1. BaLaFe4As4 (P4/mmm, no. 123): r2SCAN largest atomic moment 2.82 μB, magnetisation 0.00 T, size of the spin polarisation at Fermi level 0.00 %, lead of parallel spins over the best other order -137 meV per magnetic atom
2. TlMg2OsO6 (P-1): HSE06 largest atomic moment 1.43 μB, magnetisation 0.00 T, lead of parallel spins over the best other order -49.3 meV per magnetic atom
3. copper(II) oxysulfate (C2/c, no. 15): r2SCAN+U largest atomic moment 0.70 μB, magnetisation 0.00 T, lead of parallel spins over the best other order -11.6 meV per magnetic atom [expt.: Cu2O(SO4) (monoclinic dolerophanite, C2/m): ordered moment 0.86 μB (for Cu, 1.5 K, neutron powder diffraction); CuS0.5O2.5 (alloy, C2/m): saturation moment per atom 0.0575 μB (along b, 1.5 K, neutron diffraction)]
4. Sr5VSb4 (P-6m2): r2SCAN largest atomic moment 2.98 μB, magnetisation 0.00 T, size of the spin polarisation at Fermi level 0.00 %, lead of parallel spins over the best other order -5 meV per magnetic atom
5. Mo3N4 (P21/c): r2SCAN largest atomic moment 0.81 μB, magnetisation 0.00 T, size of the spin polarisation at Fermi level 0.00 %, lead of parallel spins over the best other order -66 meV per magnetic atom
6. Fe6PdCuAl8 (P4/mmm, no. 123): r2SCAN largest atomic moment 2.44 μB, magnetisation 0.01 T, size of the spin polarisation at Fermi level 5 %
7. ZrV2O5 (Cmcm, no. 63): r2SCAN+U+rVV10 largest atomic moment 1.49 μB, magnetisation 0.00 T, lead of parallel spins over the best other order -11 meV per magnetic atom
8. marcasite cobalt disulphide: r2SCAN+rVV10 largest atomic moment 1.05 μB, magnetisation 0.27 T, size of the spin polarisation at Fermi level 100 %, lead of parallel spins over the best other order 51 meV per magnetic atom [expt.: CoS2 (Pa-3): ordered moment 0.85 μB (for Co, neutron diffraction), saturation moment per atom 0.28 μB (ground state)]
9. W2FePd (P-1, no. 2): r2SCAN largest atomic moment 3.30 μB, size of the spin polarisation at Fermi level 30 %
10. FrFe2Cl7 (Cm, no. 8): r2SCAN+U largest atomic moment 3.88 μB, magnetisation 0.00 T, lead of parallel spins over the best other order -24 meV per magnetic atom
11. Mg6IrO8 (Fm-3m, no. 225): r2SCAN (remark: the magnetic order is undecided) largest atomic moment 0.50 μB, magnetisation 0.08 T, size of the spin polarisation at Fermi level 100 %, lead of parallel spins over the best other order 2.1 meV per magnetic atom
12. Ho3Mn3Fe8B4 (P6/mmm, no. 191): r2SCAN (remark: 4f moments left out) largest atomic moment 2.84 μB, magnetisation 1.24 T, size of the spin polarisation at Fermi level 35 %, lead of parallel spins over the best other order 50 meV per magnetic atom
13. LiCuMn3Se4 (P-43m, no. 215): HSE06 largest atomic moment 4.40 μB, magnetisation 0.00 T, lead of parallel spins over the best other order -65 meV per magnetic atom
14. Sr4CoN3 (Pmmm, no. 47): r2SCAN largest atomic moment 2.07 μB, magnetisation 0.00 T, size of the spin polarisation at Fermi level 21 %, lead of parallel spins over the best other order -56 meV per magnetic atom
15. BaCo2RuO5 (P1): r2SCAN+U largest atomic moment 2.37 μB, magnetisation 0.05 T, size of the spin polarisation at Fermi level 10 %
16. Rb2KNaTc2O3(PO4)2 (R3, no. 146): HSE06 largest atomic moment 1.38 μB, magnetisation 0.00 T, lead of parallel spins over the best other order -379 meV per magnetic atom
17. Lu2MoO5 (Pnma, no. 62): r2SCAN largest atomic moment 0.83 μB, magnetisation 0.00 T, lead of parallel spins over the best other order -35 meV per magnetic atom
18. Y5Si2 (P1, no. 1): r2SCAN (remark: the magnetic order is undecided) largest atomic moment 0.39 μB, magnetisation 0.03 T, size of the spin polarisation at Fermi level 9 %
19. Mn2FeGe (P4/mmm, no. 123): r2SCAN largest atomic moment 3.41 μB, magnetisation 0.00 T, size of the spin polarisation at Fermi level 0.00 %, lead of parallel spins over the best other order -31 meV per magnetic atom
20. Mg2FeScMo2O8 (Pmma, no. 51): r2SCAN+U largest atomic moment 3.75 μB, magnetisation 0.00 T, lead of parallel spins over the best other order -193 meV per magnetic atom
21. Cd2Cr4TeS7 (R3m, no. 160): r2SCAN largest atomic moment 2.87 μB, magnetisation 0.49 T, lead of parallel spins over the best other order 5 meV per magnetic atom
22. LiAg2F6 (Pc): HSEsol (remark: the magnetic order is undecided) largest atomic moment 0.98 μB, magnetisation 0.00 T, lead of parallel spins over the best other order -37 meV per magnetic atom
23. V8Ru16ZnGe7 (Fm-3m, no. 225): r2SCAN largest atomic moment 0.83 μB, magnetisation 0.17 T, size of the spin polarisation at Fermi level 96 %, lead of parallel spins over the best other order 12 meV per magnetic atom
24. ZrCo3Ga2 (P-3m1, no. 164): r2SCAN largest atomic moment 1.21 μB, magnetisation 0.00 T, size of the spin polarisation at Fermi level 0.00 %, lead of parallel spins over the best other order -41 meV per magnetic atom